Ca$_4$GeTe$_5$ (I4, no. 79) by optB88-vdW => mean atomic volume 32 Å^3/atom
ordered Mg$_{0.25}$Zn$_{0.75}$S (P$\bar{4}$3m, no. 215), -3% (001) biaxial strain by LDA => mean atomic volume 19 Å^3/atom
LuNi$_4$Au (F$\bar{4}$3m, no. 216) by HSE06 => mean atomic volume 13 Å^3/atom
InAlN2 (Pmc21), -1.6% biaxial strain in the (010) plane by r2SCAN-L => mean atomic volume 13 Å^3/atom
Ni$_{10}$SnSb (C2/m, no. 12) by PBEsol => mean atomic volume 12 Å^3/atom
Na$_3$Ag$_2$AuC$_6$ (C2/m, no. 12) by r2SCAN => mean atomic volume 18 Å^3/atom
TaNbN (P4/nmm, no. 129) by r2SCAN => mean atomic volume 13 Å^3/atom
ZnHfN$_2$ (R$\bar{3}$m, no. 166) by AM05 => mean atomic volume 14 Å^3/atom
ZnRhCuSi (F$\bar{4}$3m, no. 216) by r2SCAN => mean atomic volume 13 Å^3/atom
Ti$_4$TaCo$_3$ (P4/mmm, no. 123) by HSE06 => mean atomic volume 14 Å^3/atom
CaIn$_2$SnO$_6$ (R3, no. 146), 6 GPa by PBEsol => mean atomic volume 13 Å^3/atom
Be$_2$HgSSe$_2$ (Cmc2$_1$, no. 36) by PET-MAD-S 1.6 (machine-learned potential) => mean atomic volume 19 Å^3/atom
ordered La$_3$PSe$_{1.5}$S$_{0.5}$ (C2, no. 5) by HSEsol => mean atomic volume 27 Å^3/atom
ordered Si$_{0.5}$Ge$_{0.5}$O$_2$ (P1, no. 1), 6 GPa by PBEsol => mean atomic volume 11 Å^3/atom
MgTe (F-43m) by SOGGA => mean atomic volume 33 Å^3/atom; vs observed: MgTe (P63mc): volume 33.00 Å³/atom (diffraction)
Cd$_6$Te$_5$Se (Cm, no. 8) by PET-MAD-S 1.6 (machine-learned potential) => mean atomic volume 34 Å^3/atom